| Formula | Symmetry | System | expt. | Theory | Remark | Result |
|---|---|---|---|---|---|---|
| monoclinic SnBa2SiS6 | C2 | - | - | mBJ | - | electron band mass 0.83 m₀ |
| Ni2PdFe2Mn | - | slab cut parallel to the (110) plane, approximately 7 Å thick, indexed in the ordered unit cell, with Co on the outermost Mn sites | - | hybrid DFT (HSE06) | - | average DOS within approximately ±0.2 eV of the Fermi level 0.271 states/eV per atom; spin polarization around the Fermi energy -27.35 %; largest local magnetic moment (spin contribution) 3.796 Bohr magnetons |
| trigonal Ga2Mg2S2Se3 | P-3m1 | - | - | r²SCAN+rVV10 | - | enthalpy of formation -1.2 eV per atom |
| monoclinic Zn5Mg2O7 | C2/m | point defect Cd_{Zn} (site 1 of 3), sublattice concentration 1/15 | - | r²SCAN+D3(BJ)-ATM | - | energy of substitution 1.1 eV |
| trigonal CuPt2Y3Mg3 | P31m | neutral point defect V_{Pt}, 27-atom supercell | - | rMS-RPBEl | - | average DOS within approximately ±0.4 eV of the Fermi level 0.726 states/eV per atom |
| Rb2TeCl6 | I4/m | (101) surface, 11.8 Å film | - | DFT (LDA) | doubtful: it includes the strain energy of another functional's geometry | E_surf 0.2 J m⁻² |
| cubic BiPtHf6 | Pm-3 | neutral point defect Bi_{Hf}, 32-atom supercell | - | MS1 | - | average DOS within approximately ±0.4 eV of the Fermi level 0.821 states/eV per atom |
| Co3Pt5 | P4/mmm | (110) surface, 7.6 Å film | - | HSEsol | doubtful: it includes the strain energy of another functional's geometry | E_surf 2.3 J m⁻² |
| monoclinic In5Y4Se3 | C2/m | - | - | SevenNet-l3i5 (machine-learned potential) | - | GH 16.33 GPa; polycrystalline Young's modulus (Hill) 44.78 GPa; ω_max(Γ) of the simulation cell 170.2 cm^-1; Poisson's ratio from the Hill-averaged bulk and shear moduli 0.371; isotropic aggregate VP 3.513 km/s; transverse sound velocity vt of the polycrystalline aggregate 1.590 km/s |
| Mg4Nb2O9 | P-3c1 | - | volume = 10.79 Å³/atom (diffraction) | DFT (PBEsol) | - | cell volume per atom 11 A^3/atom |
| orthorhombic Nb11Hf (010) surface | Cmmm | film thickness 20.9 Å | - | r²SCAN+SOC | - | work function 4.6 eV |
| KHg2AlS4 | I222 | (100) surface, 12.8 Å film | - | HSEsol+SOC | - | electron affinity (EA) 3.7 eV |
| tetragonal NdSbTe (001) surface | P4/nmm | film thickness 9.2 Å | - | DFT (PBEsol) | doubtful | E_surf 0.4 J m⁻² |
| monoclinic AgNiLa2 | P21/m | neutral point defect V_{Ag}, 32-atom supercell | - | hybrid DFT (HSE06) | - | average DOS within approximately ±0.4 eV of the Fermi level 0.722 states/eV per atom |
| monoclinic BiKO2 (100) surface | C2/c | film thickness 15.9 Å | - | TPSS | - | computed min. direct gap 2.059 eV |
| HfSeHBr | R3m | - | - | BEEF-vdW | - | computed band gap 2.0 eV |
| cubic PbCoNb | F-43m | - | - | hybrid DFT (HSE06) | doubtful | hole conductivity effective mass (directional harmonic mean) 0.570 m₀ |
| tetragonal Y2Ge3N4O3 (100) surface | P-421m | film thickness 7.8 Å | - | r²SCAN+D3(BJ) | - | IP 4.8 eV |
| tetragonal AlRh4La2Ge3 | P-4m2 | neutral point defect V_{Rh} (site 1 of 3), 30-atom supercell | - | DFT (r2SCAN) | - | average nearest-neighbor outward relaxation at the defect site -0.100 Å; maximum host-atom displacement 0.202 Å |
| tetragonal stannous selenide | I4/mmm | point defect Br_{Se}, sublattice concentration 1/18 | - | DFT (PBEsol) | - | energy of substitution -0.2 eV |
| tetragonal CdYb2S4 | I41/amd | neutral point defect V_{Cd}, 28-atom supercell, referenced to the pure elements | - | DFT (PBEsol) | - | formation energy 3.5 eV |
| tetragonal Al2InLa9 | P4/mmm | point defect Y_{La} (site 3 of 4), sublattice concentration 1/18 | - | hybrid DFT (HSE06) | - | average DOS within approximately ±0.4 eV of the Fermi level 0.935 states/eV per atom |
| ZrKTe2 | - | slab cut parallel to the (11-20) plane, approximately 8 Å thick, indexed in the ordered unit cell, with Cs on the outermost K sites | - | DFT (PBEsol) | - | work function 3.0 eV |
| rhombohedral Ni2SrAs2O8 | R-3 | point defect Cl_{O} (4-fold site), sublattice concentration 1/32 | - | DFT (r2SCAN) | - | net spin magnetisation per cell 15 Bohr magnetons; largest local magnetic moment (spin contribution) 1.691 Bohr magnetons |